Task: estimate the Stillinger-Weber (force field) result for CdHgZn6Te7Se [Cm].
Answer: atomic volume 28.8 Å³ per atom

Task: estimate the HSE06 hybrid DFT result for a slab cut parallel to the (110) plane of InNiPdY (≈9-Å-thick layer).
Answer: average DOS within approximately ±0.2 eV of the Fermi level 0.455 states/eV per atom

Q: What does r2SCAN meta-GGA give for the point defect Pb(Ge) in Co₇Hf₄Ge₆ [Im-3m, cubic] (1 of 12 replaced)?
A: The unit-cell edge length a is 7.833 Å, the average distance from the dopant site to its 5 nearest neighbors is 2.598 Å and the change in average atomic volume is 2.101 %.

Task: estimate the HSE12s result for a (101)-oriented ZnAuFe surface [P4/nmm, tetragonal] (film thickness 11.3 Å) (remark: doubtful).
Answer: spin polarization near the Fermi level -13.94 %

Task: estimate the mTASK result for the point defect V(Lu)⁰ in AgLuCs₂Cl₆ [Fm-3m, cubic] (40-atom supercell).
Answer: net spin magnetisation per cell 2.988 μB and maximum local spin moment 0.423 μB

Q: What does HSE06 hybrid DFT give for the point defect V(Y)⁰ in BiYLi₂Te₄ [P2/m, monoclinic] (32-atom supercell)?
A: The calculated largest spacing between adjacent energy levels near the Fermi level is 1.603 eV, the calculated HOMO-LUMO energy gap ΔEHL is 0.000 eV, the net spin magnetisation per cell is 0.999 μB and the maximum local spin moment is 0.080 μB.

Task: estimate the DFT (PBEsol) result for NiPtBa₂ [R3m, rhombohedral].
Answer: unit-cell edge length a 4.320 Å, unit-cell parameter c 24.80 Å, density ρ 6.567 g/cc, mean distance to the closest neighbouring atom 2.852 Å and separation of the closest pair of atoms 2.494 Å

Q: What does DFT (PBEsol) give for a slab cut parallel to the (001) plane of Cu₅Ag₄ (slab thickness ca. 12 Å, Miller indices {531} in the underlying cubic lattice, Al substitution at the outermost Ag positions)?
A: The average DOS within approximately ±0.2 eV of the Fermi level is 0.355 states/eV per atom.

Q: What does revTPSS give for the point defect Bi(Sn) (site 2 of 3) in SnGeTe₂ [C2, monoclinic] (1 of 9 replaced) (remark: doubtful: it includes the strain energy of another functional's geometry)?
A: The ΔE_sub is 0.61 eV.

Q: What does HSE06 hybrid DFT give for the (101) surface of CaHf4Zn5 [P4/mmm] (13.0 Å film)?
A: The calculated VBM–CBM gap is 0.00 eV.

Task: estimate the HSE06 hybrid DFT result for a (110)-oriented AlIn₂Zr₃ surface [P4/mmm, tetragonal] (film thickness 8.7 Å).
Answer: calculated VBM–CBM gap 0.00 eV

Q: What does r2SCAN meta-GGA give for a neutral Ir vacancy in SrHfIr2Al [I-4m2] (25-atom cell, from the pure elements)?
A: The formation energy E_f is 2.87 eV.

Task: estimate the r2SCAN meta-GGA result for potassium tetrafluoromanganate(III) [P2₁/c, monoclinic].
Answer: unit-cell edge length a 5.744 Å, b lattice parameter 7.670 Å and unit-cell parameter c 7.722 Å
In the lab, it shows a = 5.769 Å (293 K, X-ray diffraction, on the paper's own axes).

Q: What does mBEEF give for the point defect Ir(Si) in strontium metasilicate [Pm-3m, cubic] (1 of 8 replaced) (remark: doubtful: differences from other cells or methods may come from unequal k-meshes, smearings or other settings)?
A: The maximum local spin moment is 0.515 μB.

Q: What does mBEEF give for a (001) film of Sc3Se (about 8 Å thick, with In for the outermost Sc)?
A: The electron work function is 4.01 eV.

Q: What does DFT-LDA give for a (010)-oriented AlCu₂Pt surface [C2/m, monoclinic] (film thickness 4.2 Å)?
A: The average DOS within approximately ±0.2 eV of the Fermi level is 0.632 states/eV per atom.

Task: estimate the HSE06 hybrid DFT result for substitutional boron on the zinc site in Ba₂CuZnO₄ [P4/mmm] (1 in 4).
Answer: ΔE_sub -2.68 eV

Task: estimate the vdW-DF result for GaY₈Te₄S₃ [R-3m, rhombohedral].
Answer: average DOS within approximately ±0.4 eV of the Fermi level 0.395 states/eV per atom

Q: What does DFT (PBEsol) give for Heusler MnCo2Si [Fm-3m]?
A: The average DOS within approximately ±0.4 eV of the Fermi level is 0.381 states/eV per atom, the spin polarization near the Fermi level is 62.08 % and the maximum local spin moment is 2.916 μB.
In experiments on it, the ordered moment is 3.57 μB (Heusler, for Mn).

Q: What does SOGGA give for MoTi₄HfN₆ [C2/m, monoclinic]?
A: The average DOS within approximately ±0.4 eV of the Fermi level is 0.402 states/eV per atom.

Task: estimate the r2SCAN meta-GGA result for a (100)-oriented Cd₂SSe surface [Pmmn, orthorhombic] (film thickness 9.7 Å).
Answer: surface energy σ 0.72 J/m2

Q: What does SOGGA give for a (100)-oriented AgMgRbTe₂ surface [I-4m2, tetragonal] (film thickness 6.7 Å)?
A: The EA is 2.99 eV.

Task: estimate the r2SCAN meta-GGA result for Si4C3Sn [R3m].
Answer: average DOS within approximately ±0.2 eV of the Fermi level 0.112 states/eV per atom

Task: estimate the CAM-B3LYP result for monoclinic wolframite-type copper tungstate (remark: not the ground state; doubtful).
Answer: calculated largest spacing between adjacent energy levels near the Fermi level 6.080 eV
As measured, CuWO4 (triclinic, wolframite-related, P-1) has a band gap of 2.3 eV (300 K, optical absorption).

Q: What does optPBE-vdW give for a (010)-oriented Al₂Th₂C₃ surface [Pnnm, orthorhombic] (film thickness 11.5 Å) (remark: doubtful: it includes the strain energy of another functional's geometry)?
A: The surface energy σ is 2.16 J/m2.

Task: estimate the DFT (PBEsol) result for the point defect Mo(Pt) in face-centered cubic platinum (1 of 27 replaced).
Answer: average DOS within approximately ±0.4 eV of the Fermi level 1.336 states/eV per atom

Q: What does DFT (PBEsol) give for the point defect V(O)⁰ in Cu₂LaO₄ [I4₁/a, tetragonal] (28-atom cell, chemical potentials of the pure elements) (remark: doubtful)?
A: The formation energy E_f is 2.15 eV.

Q: What does HSE06 hybrid DFT give for a (11-20)-oriented Al₂Ta₄CN surface [P-3m1, trigonal] (film thickness 7.5 Å)?
A: The average DOS within approximately ±0.2 eV of the Fermi level is 0.451 states/eV per atom.

Task: estimate the HSE06 hybrid DFT result for a (010)-oriented Ga₂AuMgBa surface [Imm2, orthorhombic] (film thickness 11.4 Å) (remark: doubtful: it includes the strain energy of another functional's geometry).
Answer: surface energy σ 0.79 J/m2

Q: What does DFT (PBEsol) give for In substituting for Cd (site 2 of 5) in Cd7ZnS8 [Amm2] (1 in 14)?
A: The ΔE_sub is 0.80 eV.

Q: What does SCAN+rVV10 give for a (010)-oriented Hg₅BeTe₆ surface [Cm, monoclinic] (film thickness 20.2 Å)?
A: The ionization potential is 5.00 eV.

Task: estimate the r2SCAN meta-GGA result for CaPdGe [P21/c].
Answer: formation enthalpy -0.82 eV/atom